{"compound": "Rb₂KBiBr₆", "space_group": "#87", "method": "r2SCAN+rVV10", "theoretical density [g/cm3]": 3.89, "formation energy ΔEcp relative to the most competing phases [meV atom⁻¹]": 36, "atomisation energy per atom [eV/atom]": 2.93}
{"compound": "Ta₃B₈", "space_group": "#69", "method": "r²SCAN", "volume per atom [Å3/atom]": 9.6}
{"compound": "RhVO₄ (rhodium vanadate)", "space_group": "#30", "method": "DD-r2SCANH with spin-orbit coupling", "theoretical energy gap [eV]": 0.75}
{"compound": "DyCuAs2", "space_group": "P4/nmm", "method": "r²SCAN", "volume per atom [Å3/atom]": 18.5, "measured": "volume 18.57 Å³/atom (295 K, diffraction)"}
{"compound": "IrVO4", "space_group": "Pnc2", "method": "r²SCAN", "theoretical density [g/cm3]": 8.39, "formation energy ΔEcp relative to the most competing phases [meV atom⁻¹]": 41, "atomisation energy per atom [eV/atom]": 5.62}
{"compound": "SrCa₃Pb₂", "space_group": "#122", "method": "r²SCAN", "net magnetic moment μ [μ_B/atom]": 0.00}
{"compound": "RbPbCl₃ (rubidium lead trichloride)", "space_group": "#62", "method": "r2SCAN+rVV10", "volume per atom [Å3/atom]": 29.6}
{"compound": "FeOsO₄", "space_group": "#13", "method": "r²SCAN", "volume per atom [Å3/atom]": 10.4}